| Crystal | Symmetry | Case | Functional | Remark | Result | experiment |
|---|---|---|---|---|---|---|
| ZrNbCAs | P-3m1 | neutral As on the C site (next to 6 Nb), 32-atom cell, chemical potentials of the pure elements | MACE-MPA-0 (machine-learned potential) | - | defect formation enthalpy ΔHf 1.1 eV | - |
| Mg2Al4Si5O18 | Cccm | - | HSE12 | - | computed largest gap near EF 7.248 eV; computed ε(lowest unoccupied) − ε(highest occupied) 7.248 eV | - |
| Sc5SiSe4 | - | (100) slab, ≈9-Å-thick layer, film plane {310} in the underlying cubic frame, outermost Se exchanged for S | LDA | - | average DOS within approximately ±0.2 eV of the Fermi level 0.543 states/eV per atom | - |
| Mg4NiCu2 intermetallic | R-3m | neutral Cu self-interstitial, 28-atom cell, chemical potentials of the pure elements | LDA | doubtful: it includes the strain energy of another functional's geometry | defect formation enthalpy ΔHf -0.2 eV | - |
| RbHS | R3m | Cs-for-Rb substitution, site fraction 1/12 | DD-RSH-CAM | - | computed largest gap near EF 6.090 eV; computed ε(lowest unoccupied) − ε(highest occupied) 6.090 eV | - |
| gold oxide Au3O4 | P21/c | Pd-for-Au substitution (site 2 of 2), site fraction 1/12 | PBEsol | - | substitution energy E_sub -1.1 eV | - |
| CaMnC2O6 | R-3 | Bi substituting for Ca, 1 in 4 | r2SCAN | - | substitution energy E_sub 7.7 eV | - |
| BiSb3Te6 | P21/m | (010) facet, slab thickness = 8.5 Å | rMS-RPBEl | doubtful: it includes the strain energy of another functional's geometry | surface energy 0.1 J/m² | - |
| vanadium tin germanide V3SnGe5 | C2 | - | PBEsol | - | average DOS within approximately ±0.4 eV of the Fermi level 0.554 states/eV per atom; Voigt–Reuss–Hill shear modulus 95.99 GPa; E_Hill 234.3 GPa; highest phonon frequency at q = 0 for the cell used in the calculation 278.6 cm⁻¹; alloy formation enthalpy from the P6222 parent compounds VGe2 and VSn2 37.77 meV atom⁻¹; νH 0.221 | - |
| indium scandium oxide InSc3O6 | Cm | - | mBJ | - | electron effective mass m* 2.03 mₑ | - |
| vanadium tantalum niobium carbide V2TaNb2C5 | C2/m | - | r2SCAN | - | average DOS within approximately ±0.2 eV of the Fermi level 0.339 states/eV per atom | - |
| SiC | Amm2 | (010) surface, 12.6 Å film | non-SCC DFTB (tight binding) | - | surface energy 2.0 J/m² | SiC (hexagonal, P63mc): mean surface energy = 3 J/m² |
| Cs2IrFCl5 | I4mm | - | HSE06 | - | computed band gap 0.0 eV | - |
| SiO2 | P1 | Nb-for-Si substitution (site 2 of 4), 25% Nb substitution | GW (G0W0 from r2SCAN) | doubtful | computed largest gap near EF 4.098 eV | undoped SiO2 (phase not stated): band gap = 9.0 eV (300 K) |
| NbVAl2 intermetallic | P4/mmm | neutral vacant Al site, 32-atom supercell | PBEsol | - | average DOS within approximately ±0.4 eV of the Fermi level 0.722 states/eV per atom | - |
| CsMnInCl6 | P312 | (11-20) surface, 9.8 Å film | PBEsol+DMFT | - | max. long-lived d moment (PM state) 4.875 μ_B; max. instantaneous d moment 4.888 μ_B | - |
| Sr2ZnGe2OS6 | P-421m | - | r2SCAN | - | elastic stiffness c44 22.15 GPa; νH 0.280; polycrystalline longitudinal sound velocity 4.838 km s⁻¹; polycrystalline shear wave velocity 2.674 km s⁻¹; Debye temperature derived from elastic moduli 311.7 K | - |
| AuIn3 intermetallic | Pmmn | (100) facet, slab thickness = 10.4 Å | r2SCAN+D3(BJ)-ATM+SOC | doubtful: it includes the strain energy of another functional's geometry | surface energy 0.7 J/m² | - |
| C | P6/mmm | sheet, 1 layer | LDA | - | vacuum work function 4.6 eV | C (graphene, P63/mmc): work function = 4.6 eV (monolayer) |
| copper gallium germanide CuGaGe | F-43m | (110) facet, slab thickness = 4.1 Å | HSE06 | doubtful | average DOS within approximately ±0.2 eV of the Fermi level 0.354 states/eV per atom | - |
| magnesium nickel arsenide MgNi4As2 | P42/mnm | (001) facet, slab thickness = 3.7 Å | r2SCAN+rVV10 | - | surface energy 1.6 J/m² | - |
| Sn4PSe3 | I4/mmm | (100) facet, slab thickness = 11.6 Å | r2SCAN | - | vacuum work function 4.3 eV | - |
| HfRh2Zn intermetallic | P4/mmm | neutral vacant Hf site, 32-atom cell, chemical potentials of the pure elements | HSE06 | doubtful: it includes the strain energy of another functional's geometry | defect formation enthalpy ΔHf 4.2 eV | - |
| magnesium iridium phosphide MgIrP | P21/c | - | PET-MAD-S 1.6 (machine-learned potential) | - | atomic volume 15 Å3/atom | - |